AuFeMn2O6 [R3] by PBE → electronic DOS in a window of about ±0.2 eV centered on the Fermi energy 0.324 states/eV per atom, spin polarization near the Fermi level 99.94 %, largest local spin magnetic moment μ_spin 3.421 Bohr magnetons
L10 iron platinum, +1.5% (001) biaxial strain, out-of-plane dimension fixed by SCAN → electronic DOS in a window of about ±0.2 eV centered on the Fermi energy 0.620 states/eV per atom, mean Fermi velocity ⟨vF⟩ 5.335 10⁵ m/s, spin polarization near the Fermi level -57.12 %, largest local spin magnetic moment μ_spin 3.279 Bohr magnetons, energy relative to the unstrained structure 8.220 meV per atom, mean in-plane stress σ∥ (positive = tensile) 7.048 GPa [measured: FePt (P4/mmm): ordered moment 2.8 μB (for Fe, by neutron diffraction, on a bulk sample)]
Zr2TiC3 [I4/mmm] by WC → electronic DOS in a window of about ±0.2 eV centered on the Fermi energy 0.143 states/eV per atom
Hg3Sb2 [Pn-3m] by r2SCAN (remark: doubtful) → electronic DOS in a window of about ±0.2 eV centered on the Fermi energy 0.412 states/eV per atom